DFT (r2SCAN) run on CuMn2SbO6 [R3] finished: atomic volume = 11 Å^3/atom
DFT (r2SCAN) run on CoF3 [R-3c] finished: atomic volume = 12 Å^3/atom; vs experiment: volume 12.09 Å³/atom (diffraction)
DFT (r2SCAN) run on La2GaGe2 [C2/c] finished: crystal density = 6.67 g/cm^3, energy relative to competing phases = 79 meV atom⁻¹, atomisation energy per atom = 4.50 eV atom⁻¹, density of states at the Fermi level = 0.54 per eV per atom
DFT (r2SCAN) run on vacancy-ordered double perovskite caesium hexachloroplatinate [Fm-3m] finished: heat of formation = -1.5 eV atom⁻¹
r2SCAN+U run on SrCaFe2O6 [Imm2] finished: crystal density = 5.02 g/cm^3, energy relative to competing phases = 17 meV atom⁻¹, density of states at the Fermi level = 0.12 per eV per atom
DFT (r2SCAN) run on Lu3O2NSe [R3m] finished: calculated VBM–CBM gap = 2.5 eV
r2SCANh run on NiAs-type barium monoxide finished: atomic volume = 20 Å^3/atom
DFT (r2SCAN) run on CaZn(CO3)2 [R32] finished: crystal density = 3.43 g/cm^3, energy relative to competing phases = 41 meV atom⁻¹, atomisation energy per atom = 5.55 eV atom⁻¹; vs experiment: CaZn(CO3)2 (minrecordite, R-3): density 3.445 g/cm³ (calculated from measured cell, X-ray density)
r2SCAN+rVV10 run on BaHfSe3 [Pnma] finished: ΔE for loss of solid elemental Se = 2.10 eV per Se atom, weight loss as selenium in the first decomposition step = 10.7 %
DFT (r2SCAN) run on LiBO2 [P21/c] finished: heat of formation = -2.5 eV atom⁻¹; vs experiment: formation enthalpy -1017.9 kJ/mol
DFT (r2SCAN) run on YPd2Si [Pnma] finished: bulk elastic modulus = 136 GPa
DFT-PBE run on AuIrF8 [C2] finished: crystal density = 4.96 g/cm^3, energy relative to competing phases = 67 meV atom⁻¹, atomisation energy per atom = 3.22 eV atom⁻¹